First-principles data

Hg₃ZrSe₂Cl₆ (#14) by r²SCAN => electron band mass 1.13 mₑ
PtHf2N2Br4 (C2/m) by r2SCAN+D4 => cell volume per atom 23.6 Å^3/atom
ThCo₃Ni₂ (#191) by r²SCAN => formation enthalpy -0.20 eV per atom
Ge₂Br₃Cl (#4) by optB86b-vdW => calculated density 4.01 g/cm3, decomposition energy ΔEd (compound minus competing phases) 26 meV atom⁻¹
TlAu(SeO4)2 (C2/m) by DD-r2SCANH with spin-orbit coupling => calculated band gap 3.00 eV
SrLu₂S₄ (#62), temperature: 300 by r²SCAN => r2SCAN Boltzmann-transport lattice thermal conductivity κl along the best-conducting direction at 300 K 4.49 W m⁻¹ K⁻¹, Tr(κL)/3 of the isotopically pure material at 300 K (BTE, r2SCAN functional) 2.89 W m⁻¹ K⁻¹, Γ_4ph/Γ_total of heat-carrying phonons at 300 K (r2SCAN, BTE) 6 %, phonon MFP at 50% of cumulative κL at 300 K from the Boltzmann transport equation with r2SCAN 38.6 nm
Pb₃MgNb₂O₉ (#65) by an optimally tuned hybrid (PBE-based) => short-range HFX fraction αSR (tuned) 21.6 %, spatial spread of the Wannier orbital on which the hybrid functional is tuned 1.37 Å²
Ni₇Ga₈ (#221) by r²SCAN => formation enthalpy -0.35 eV per atom
epsilon-Ag₃Sn (#59) by r²SCAN => r2SCAN full-QHA average linear CTE at 300 K 30.2 ppm/K, absolute ratio of negative- to positive-Grüneisen mode contributions to thermal expansion at 300 K, calculated with r²SCAN 0.0 %, Eα² at 300 K (Young's modulus E, mean linear CTE α from r2SCAN) 41.1 J/(m³ K²); vs observed: linear thermal expansion coefficient = 22.2 10⁻⁶/K (289 to 509 K)
Na₂PtH₆ (#225) by r2SCAN+rVV10 => shear modulus G 18.7 GPa, Young's modulus E 45.8 GPa
Li3RhHg4 (Im-3m) by r²SCAN => calculated density 11.33 g/cm3, decomposition energy ΔEd (compound minus competing phases) 7 meV atom⁻¹, E_coh 1.79 eV per atom, electronic DOS g(EF) 0.46 per eV per atom
LiOH (#129) by HSE06+D3 => cell volume per atom 8.2 Å^3/atom; vs observed: volume = 9.08 Å³/atom (diffraction)